| Crystal | Space group | Case | Theory | Volume [Å3/atom] | experiment |
|---|---|---|---|---|---|
| monoclinic Cs4As3Cl3 | Cm | +1% (001) biaxial strain | PBE+D3 | 44.5 | - |
| Ag | Fm-3m | +1.5% uniaxial strain along [110] | MACE-MPA-0 (machine-learned potential) | 18.1 | unstrained Ag (Fm-3m): volume 17.06 Å³/atom (diffraction) |